Formula	Symmetry	Case	lab value	Theory	Remark	Result
PbLu2S4	Pnma	-	-	r2SCAN+rVV10	-	volume 23.2 Å³ per atom
rock-salt manganese monoxide	Fm3̄m	-	volume = 10.98 Å³/atom (diffraction)	r2SCAN	-	volume 10.8 Å³ per atom
RbCaDySe3	P21/m	-	-	r2SCAN	-	volume 29.3 Å³ per atom
monoclinic CoMo₁₁O₄₈Sr₁₂	C2	-	-	r2SCAN+U	the magnetic order is undecided	largest atomic moment 1.76 μB; magnetisation 0.03 T; lead of parallel spins over the best other order 0.0 meV per magnetic atom
tetragonal Ir₂RuSn₇	I4/mmm	(110) slab	-	r2SCAN	-	surface energy 1.02 J/m²
orthorhombic LiNi₂O₄Sc	Cmmm	-	-	r2SCAN+U+rVV10	-	largest atomic moment 1.66 μB; magnetisation 0.00 T; lead of parallel spins over the best other order -121 meV per magnetic atom
Magnéli phase O₁₁Ti₆	-	(103) slab	-	r2SCAN+U	-	adsorption energy of H2O on a metal or metalloid ion -1.65 eV; adsorption energy of NH3 on a metal or metalloid ion -1.67 eV; adsorption energy of H2O on a metal or metalloid ion less that of NH3 0.02 eV
monoclinic O₄SbTl	P2₁/c	(010) slab	-	r2SCAN	-	surface energy 1.07 J/m²
triclinic Cs₂PtSTe₂	P1̄	-	-	r2SCAN with spin-orbit coupling	-	spin splitting at the valence edge in r2SCAN 0.000 meV; linear coefficient of the valence edge's spin splitting in r2SCAN 0.00 eV Å; share of Rashba's pattern in the valence edge's spins in r2SCAN 0.00 %; spin splitting at the conduction edge in r2SCAN 0.000 meV; linear coefficient of the conduction edge's spin splitting in r2SCAN 0.00 eV Å
cubic MgNi₄Sn	F4̄3m	-	-	r2SCAN	-	net magnetic moment 0.00 μB per atom
monoclinic KNH₂ (potassium amide)	P2₁/m	-	-	vdW-DF3-opt2	-	net magnetic moment 0.00 μB per atom
monoclinic AuCsSe₂Te	C2/m	-	-	r2SCAN+rVV10	-	volume 33.3 Å³ per atom
Pd3Au3Zn2Al4	P-3m1	(01-14) surface	-	r2SCAN	-	work function 4.80 eV
Fe3CoAlSi3	R3	(3-1-21) surface	-	r2SCAN	-	surface energy 2.16 J/m²
CrMn5RhIr5Pd	I4mm	(001) surface, slab: large	-	RPBE	-	adsorption energy of N by RPBE -0.64 eV; adsorption energy of O by RPBE 0.68 eV; adsorption energy of N less that of O by RPBE -1.32 eV
orthorhombic Bi₂Fe₄Ir₃Ti₉	Imm2	-	-	r2SCAN	-	formation energy -0.46 eV per atom